Computed values

| Crystal | Symmetry | System | Functional | Remark | Result | measured |
|---|---|---|---|---|---|---|
| O4Sc3 | P2/c, #13 | - | DFT (r2SCAN) | - | mass density 3.89 g/cm^3; formation energy ΔEcp relative to the most competing phases 139 meV atom⁻¹; atomization energy per atom 6.88 eV per atom; electronic DOS g(EF) 0.32 per eV per atom | - |
| AcNbO4 | I41/a | - | DFT (r2SCAN) | - | K0 110 GPa | - |
| GeS7V2 | P-3m1, #164 | - | r2SCAN+rVV10 | - | volume per atom 18.2 Å³ per atom | - |
| Mn4Rh2IrGa | I-4m2 | (112) surface | DFT (r2SCAN) | - | workfunction 4.29 eV | - |
| ScMn7Co16Si8 | Fm-3m | - | DFT (r2SCAN) | - | modulus of rigidity (G) 122 GPa; Young's modulus E 310 GPa | - |
| F6FeMn | C2/c, #15 | - | hybrid DFT (HSE06) | - | volume per atom 13.7 Å³ per atom | - |
| Ag4CdCs2F26Fe6 | C2/m, #12 | - | DFT (r2SCAN) | - | modulus of rigidity (G) 20 GPa; Young's modulus E 52 GPa | - |
| TiWO4 | P21/c | - | DFT (r2SCAN) | - | K0 254 GPa | - |
| InAl4N5 | P21 | - | G0W0 with the Bethe-Salpeter equation (from r2SCAN) | - | calculated optical gap E_opt from G_0W_0 plus the Bethe-Salpeter equation 4.57 eV; lowest direct excitonic transition energy from G₀W₀ and the Bethe–Salpeter equation 4.57 eV; calculated binding energy of the exciton associated with the optical gap 0.18 eV | Al0.8In0.2N (alloy, P63mc): band gap = 4.24 eV (film, along c, 300 K, spectroscopic ellipsometry) |
| NdCoIn2 | Pmma | - | DFT (r2SCAN) | 4f moments left out; the magnetic order is undecided | magnetization M 0.46 Bohr magnetons per atom | - |
| AlLaPt | P-6m2, #187 | (10-12) surface | DFT (r2SCAN) | - | surface energy per unit area 1.03 J/m2 | - |
| Sr3Tc4O12 | Im-3m | - | DFT (r2SCAN) | - | modulus of rigidity (G) 89 GPa; Young's modulus E 232 GPa | - |
| hexagonal ε-niobium nitride | - | - | DFT (r2SCAN) | - | enthalpy of formation -1.09 eV per atom | NbN (phase not stated): formation enthalpy = -56.2 kcal/mol (298 K) |
| ordered Ba0.5Ca0.5SnSb2 | P2_1/m, #11 | - | DFT (r2SCAN) | - | mass density 5.58 g/cm^3; formation energy ΔEcp relative to the most competing phases 43 meV atom⁻¹; atomization energy per atom 3.19 eV per atom; electronic DOS g(EF) 0.13 per eV per atom | - |
| C6HfTi5 | C2/m, #12 | (131) surface | DFT (r2SCAN) | - | workfunction 4.50 eV | - |
| Cr2H5Mn3 | C2/m, #12 | (21-1) surface | DFT (r2SCAN) | - | workfunction 4.55 eV | - |
| B9Cl16Co3N9Ni2V3 | P3m1, #156 | - | r2SCAN+rVV10 | - | volume per atom 16.5 Å³ per atom | - |
| ordered Cs0.4K0.2Li0.4I | Pnma, #62 | - | DFT (r2SCAN) | - | mass density 3.71 g/cm^3; atomization energy per atom 2.75 eV per atom | - |
| Cs2HgS2 | I4/mmm, #139 | - | AFQMC on cohesion (with the RPA's size correction) | - | auxiliary-field QMC cohesive energy E_coh 2.63 eV per atom; relative correlation contribution to the cohesive energy 42 % | - |
| Cr4S12VW | Amm2, #38 | - | DFT (r2SCAN) | - | magnetization M 0.05 Bohr magnetons per atom | - |
| Ni3O8Pa2 | C2/m, #12 | - | r2SCAN+U | - | mass density 8.05 g/cm^3; formation energy ΔEcp relative to the most competing phases 128 meV atom⁻¹ | - |
| Sb2Po | P-3m1 | - | r2SCAN+rVV10 | - | mass density 7.58 g/cm^3; formation energy ΔEcp relative to the most competing phases 6 meV atom⁻¹; atomization energy per atom 2.68 eV per atom; electronic DOS g(EF) 0.05 per eV per atom | - |
| CO6SnZn2 | P1, #1 | - | r2SCAN+rVV10 | - | calculated E_gap 1.67 eV | - |
| C14 Laves phase Fe2Nb | - | (10-13) surface | DFT (r2SCAN) | - | surface energy per unit area 2.68 J/m2 | - |
| dhcp lanthanum | - | - | DFT (r2SCAN) | - | enthalpy of formation 0.00 eV per atom | - |
| CuFeTaO4F2 | Pna21 | - | r2SCAN+U | - | calculated minimum direct band gap 2.00 eV | - |
| ordered CuTe0.2S0.8 | R3m, #160 | - | r2SCAN+rVV10 | - | volume per atom 18.0 Å³ per atom | - |
| TiRuTeO7 | P21/c | - | r2SCAN+rVV10 | - | mass density 5.88 g/cm^3; formation energy ΔEcp relative to the most competing phases 61 meV atom⁻¹; atomization energy per atom 5.14 eV per atom | - |
| niobium dioxyfluoride (NbO2F) | Cc, #9 | - | the RPA on two polymorphs | - | change in the energy above the starting phase on going from DFT to RPA 0.0 meV atom⁻¹; RPA energy relative to the starting structure 0.0 meV atom⁻¹ | - |
| Mn4PtRh3 | P4/mmm, #123 | - | DFT (r2SCAN) | the magnetic order is undecided | magnetization M 2.18 Bohr magnetons per atom | - |
| AgFeHg2Te4 | I-42m, #121 | - | hybrid DFT (HSE06) | - | calculated E_gap 0.85 eV | - |
| Al4C3Mo | P-1, #2 | - | DFT (r2SCAN) | - | volume per atom 14.0 Å³ per atom | - |